Calculated properties

- Mn2PtGe (P4/mmm): DFT-HSE06 volume 15.6 Å³ per atom
- InRu2Y3 (P4/mmm), -1% (110) biaxial strain: DFT-PBEsol volume 21.0 Å³ per atom
- V3Al (Pm-3n): MACE-MPA-0 (machine-learned potential) volume 13.9 Å³ per atom
- CuRhTi (C2/c), +4.5% (010) biaxial strain: DFT-HSE06 volume 14.7 Å³ per atom
- TiSnPtS6 (R3), at 4 GPa: HSE06+D3(BJ) volume 18.1 Å³ per atom
- LuSrBaAsO6 (F-43m): DFT-r2SCAN volume 13.1 Å³ per atom
- GaPt5P (P4/mmm), [110] axis strained uniaxially by -4.5%: WC volume 14.7 Å³ per atom
- ordered Mg0.5Zn0.5S0.75Te0.25 (R3m), -0.75% (0001) biaxial strain: DFT-HSE06 volume 23.4 Å³ per atom
- PbBaBr4 (P-1): r²SCAN+rVV10+SOC volume 38.0 Å³ per atom
- RhAs (rhodium monoarsenide) (P63/mmc): DFT-HSE06 volume 15.8 Å³ per atom [lab value: RhAs (Pnma): volume = 15.09 Å³/atom (diffraction)]
- SnSi2O6 (C2): DFT-r2SCAN volume 14.0 Å³ per atom
- BAs (P63/mmc): DFT (LDA) volume 12.0 Å³ per atom [lab value: BAs (F-43m): volume = 13.63 Å³/atom (diffraction)]
- AuBa2P (R-3m): DFT-HSE06 volume 37.5 Å³ per atom
- V2NbHfC4 (P2/m): DFT-PBEsol volume 10.1 Å³ per atom
- Cu2ZnSnS4 (copper zinc tin sulfide) (I-4): HSE12s volume 20.3 Å³ per atom [lab value: volume = 20.02 Å³/atom (293 K, diffraction)]
- LuYCs2S4 (P-3m1): DFT-r2SCAN volume 28.4 Å³ per atom
- SnSi5N8 (Pm): mBEEF volume 11.2 Å³ per atom
- ordered VW0.5Mo0.5 (Fm-3m), 6 GPa: HSEsol volume 13.6 Å³ per atom
- CoGe (cobalt monogermanide) (Pnma): optB88-vdW volume 13.5 Å³ per atom
- cubic YbCsCl3: PBEsol+SOC volume 30.4 Å³ per atom
- tetragonal potassium niobium oxide: TM volume 13.0 Å³ per atom [lab value: volume = 12.98 Å³/atom (diffraction)]
- TaNbN2 (P-62m): DFT (LDA) volume 10.5 Å³ per atom
- Sc2InN3 (Immm): DFT-PBEsol volume 11.6 Å³ per atom
- SnIn2STe2 (P3m1): SG4 volume 26.8 Å³ per atom